DFT results

MoSi2C3 (space group P3m1, #156), neutral point defect V_Mo (site 1 of 2), 48-atom supercell by DFT-PBEsol => average DOS within approximately ±0.4 eV of the Fermi level 0.237 states/eV per atom
cubic Laves phase HfZn2 by DFT-PBEsol (remark: doubtful: the average over energy may be far from the value at the Fermi level itself, and can even change the other way) => average DOS within approximately ±0.4 eV of the Fermi level 0.904 states/eV per atom
Mo6C5 (space group C2/m, #12) by r2SCAN+SOC => average DOS within approximately ±0.4 eV of the Fermi level 0.566 states/eV per atom
WSiC2 (space group P3m1, #156) by DFT (LDA) => average DOS within approximately ±0.4 eV of the Fermi level 0.353 states/eV per atom
B2 iron rhodium by DFT-PBE => average DOS within approximately ±0.4 eV of the Fermi level 1.006 states/eV per atom, DOS spin polarization near EF -54.28 %, largest local spin magnetic moment μ_spin 3.102 Bohr magnetons; vs observed: ordered moment 3.3 μB (for Fe, neutron diffraction)
W2MoSi6 (space group C2/m), Ni substituting for Si (next to 2 Mo, 5 Si and 3 W), 1 in 30 by DFT-PBEsol => average DOS within approximately ±0.4 eV of the Fermi level 0.276 states/eV per atom
dicobalt boride (space group I4/mcm, #140), point defect Se_B, 1 out of 8 by DFT (LDA) => average DOS within approximately ±0.4 eV of the Fermi level 1.118 states/eV per atom, DOS spin polarization near EF -45.88 %, total magnetic moment per cell 13.5 Bohr magnetons, largest local spin magnetic moment μ_spin 0.978 Bohr magnetons
Hf2SeTe3 (space group P3m1, #156), point defect Cl_Se, 1 out of 4 by DFT (LDA) => average DOS within approximately ±0.4 eV of the Fermi level 0.481 states/eV per atom
Hf2SSe2Te (space group P3m1, #156), neutral point defect V_Te, 24-atom supercell, +1.2% in-plane biaxial strain, (0001)-oriented in the ordered crystal's frame by PBE+D3(BJ) (remark: doubtful) => average DOS within approximately ±0.4 eV of the Fermi level 0.337 states/eV per atom
Ta3NbS8 (space group Pmm2, #25), neutral point defect V_Ta (site 3 of 3), 24-atom supercell by optB88-vdW (remark: doubtful) => average DOS within approximately ±0.4 eV of the Fermi level 0.610 states/eV per atom
Zr8C3N5 (space group Cm), O substituting for N (site 2 of 5), 20% O by DFT-r2SCAN => average DOS within approximately ±0.4 eV of the Fermi level 0.260 states/eV per atom
MoTaS4 (space group P-6m2, #187), neutral point defect Ta_Mo, 24-atom supercell by optB88-vdW => average DOS within approximately ±0.4 eV of the Fermi level 0.457 states/eV per atom